formula  space group  system  method  result  measured
gold(I) chloride (AuCl)  Cmme  -  r2SCAN+D4  volume 25.0 Å³ per atom  -
MoSbF8  C2/m  -  r2SCAN+U  density 4.58 g/cm³  -
Mn2Ir  I4/mmm  -  r²SCAN  density 11.84 g/cm³; cohesive energy 4.92 eV/atom; states at Fermi level 0.329 per eV per atom  -
rhenium tetrafluoride (ReF4)  I4/mmm  -  r²SCAN  density 7.07 g/cm³; energy above competing phases 49 meV/atom; cohesive energy 4.36 eV/atom  ReF4 (tetragonal): density = 7.49 g/cm³ (298 K)
Ra4CuO5  I4/m  -  r2SCAN+rVV10  volume 19.7 Å³ per atom  -
thallium selenate (Tl2SeO4)  P-3m1  -  r2SCAN+rVV10  density 7.21 g/cm³; energy above competing phases 7 meV/atom; cohesive energy 3.61 eV/atom  Tl2SeO4 (orthorhombic, Pnma): density = 6.875 g/cm³ (298 K)
Mn2O3F  Amm2  -  r2SCAN+rVV10  net moment 0.00 μB per atom  -
CsLa2Br5  I4/mcm  -  HSE  calculated least direct gap 0.81 eV  -
Cs2ThCl6  Fm-3m  -  GGA-PBE  volume 38.1 Å³ per atom  Cs2ThCl6 (P-3m1): volume = 33.68 Å³/atom (diffraction)
Rb2LiGdBr6  Fm-3m  -  GGA-PBE  energy of formation -1.80 eV per atom  -
Mn3Ni4Cu2Ga3  Immm  -  r²SCAN  volume 12.3 Å³ per atom  -
BaSn2S4  C2  -  r²SCAN  volume 28.7 Å³ per atom  -
Na2LiLuI6  C2  -  HSE  calculated least direct gap 4.78 eV  -
CuBe2AlSe4  Pc  -  HSE  volume 19.4 Å³ per atom  -
PbZr2O6  P2_1/c  -  r²SCAN  net moment 0.00 μB per atom  -
AcAuSb  P6_3/mmc  -  r²SCAN  volume 29.3 Å³ per atom  -
CaUN2  R-3m  -  r²SCAN  density 8.32 g/cm³; energy above competing phases 47 meV/atom; cohesive energy 5.80 eV/atom; states at Fermi level 0.43 per eV per atom  -
SrInGaO4  Pnma  -  DD-r2SCANH with spin-orbit coupling  calculated band gap 5.35 eV  -
cubic cesium silver bismuth bromide  -  -  r²SCAN  density 4.83 g/cm³; energy above competing phases -12 meV/atom; cohesive energy 2.76 eV/atom  -
ScFe2  Fd-3m  -  r²SCAN  largest atomic moment 2.46 μB; magnetisation 0.89 T; size of the spin polarisation at Fermi level 30 %; lead of parallel spins over the best other order 100 meV per magnetic atom  ScFe2 (P63/mmc): saturation moment per atom = 0.7733 μB (powder, 4 K, magnetometry)
lanthanum hafnium oxynitride (LaHfO2N)  P2_12_12_1  -  HSE06+D3  energy of formation -3.04 eV per atom  -
rock-salt rubidium bromide  -  -  an optimally tuned hybrid (PBE-based)  tuned share of exact exchange at short range 53.3 %; spread of the Wannier function that it's tuned on 1.97 Å²  -
CaFeSiO5  C2/c  -  r²SCAN  lead of parallel spins over the best other order -44 meV per magnetic atom  -
Hf3Os2CuBe  I4mm  -  r²SCAN  density 14.56 g/cm³; cohesive energy 6.53 eV/atom; states at Fermi level 0.41 per eV per atom  -
Mn3Ni8Sb5  Pm-3m  transition: Curie  PBE force theorem, mean field  mean-field Curie temperature by the force theorem 336 K  -
Ba3Sc4O9  R-3m  temperature: 1200  PET-MAD corrected by r2SCAN, by classical dynamics at 300 K  linear thermal expansion at 300 K in dynamics under a potential corrected by DFT 12.0 10⁻⁶/K  -
tantalum disulfide (TaS2)  P-3m1  -  GGA-PBE  volume 22.2 Å³ per atom  TaS2 (Fmm2): volume = 35.06 Å³/atom (diffraction)
hexagonal PtSn  -  -  GGA-PBE  bulk modulus 128 GPa  -
AlHTe  I-4  -  r²SCAN  volume 25.5 Å³ per atom  -
Zr8Fe4B  Fd-3m  double counting: fixed, kelvin: 600  PBEsol+DMFT at 600 K with a fixed double counting  magnetic ions' share of the states at the poorer edge of the gap by DMFT, taken as 0 if there is no gap or a wide band sets it 0.0 %  -
Tl2PtCl6  Fm-3m  -  r²SCAN  calculated band gap 1.84 eV  -
Co2S  Fm-3m  -  GGA-PBE  volume 11.3 Å³ per atom  -